Calculated properties

Task: estimate the HSE06 result for monoclinic Ca2Mg3Pd2 (space group C2/m) (+1% equibiaxial strain in (001)).
Answer: volume 23.4 Å^3/atom

Task: estimate the LDA result for monoclinic W2Ti2Si3Ge (space group Pm).
Answer: theoretical electronic band gap 0.00 eV

Task: estimate the HSE06 result for orthorhombic IrPdO4 (space group Cmmm) (+0.75% equibiaxial strain in (001)).
Answer: magnetic moment 0.23 μB per atom

Task: estimate the HSE06 result for hexagonal BaZnGe (space group P63/mmc).
Answer: average DOS within approximately ±0.2 eV of the Fermi level 0.120 states/eV per atom

Q: What does PBEsol give for ScNbO4 (space group P21/c)?
A: The orientationally averaged electronic relative permittivity εr,∞ is 5.887 and the long-wavelength index of refraction (isotropic average) is 2.426.

Task: estimate the r²SCAN result for orthorhombic BaSnF6 (space group Cmme).
Answer: volume 14.7 Å^3/atom

Task: estimate the SevenNet-l3i5 (machine-learned potential) result for Sr2Ir3Ge (space group R-3m).
Answer: Voigt–Reuss–Hill shear modulus 43.86 GPa, E_VRH 117.1 GPa, elastic stiffness c11 187.2 GPa, elastic stiffness c12 94.04 GPa, elastic stiffness c13 78.54 GPa and elastic stiffness c33 188.1 GPa

Q: What does PBEsol+D3 give for Na4AuHCl2 (space group P2/m)?
A: The mh* (harmonic average over directions) is 0.418 m₀.

Task: estimate the PBEsol result for PbWO4 (space group Cmcm) (remark: doubtful).
Answer: effective mass of electrons 0.57 m₀

In the lab, unstrained Fe3Ga (Fm-3m) shows an ordered moment of 1.7 μB (for Fe).
Q: What does vdW-DF2 give for L12 Fe3Ga (space group Pm-3m) (+2% equibiaxial strain in (001), other strain components zero)?
A: The average DOS within approximately ±0.2 eV of the Fermi level is 0.524 states/eV per atom, the mean Fermi speed is 2.611 10⁵ m/s, the spin polarization near EF is -54.71 %, the maximum atom-resolved spin moment is 2.414 μ_B, the strain energy Es is 8.707 meV atom⁻¹ and the average in-plane normal stress (+ tensile, − compressive) is 5.259 GPa.

Task: estimate the PET-OMAD-S (machine-learned potential) result for 2H delafossite AuAlO2.
Answer: Voigt–Reuss–Hill shear modulus 81.44 GPa, E_VRH 213.2 GPa, elastic stiffness c11 309.5 GPa, elastic stiffness c12 97.72 GPa, elastic stiffness c13 102.6 GPa and elastic stiffness c33 483.1 GPa

Task: estimate the r²SCAN result for cubic Hf3NbC4 (space group Pm-3m) (fixed Hf3ZrC4 cell).
Answer: average DOS within approximately ±0.2 eV of the Fermi level 0.186 states/eV per atom